Computed values

Within PET-OMat-S (machine-learned potential), magnesium orthosilicate (No. 122) is found to have a V/N of 12 Å3/atom. In the lab, Mg2SiO4 (Pnma) shows a volume of 10.33 Å³/atom (298 K, diffraction).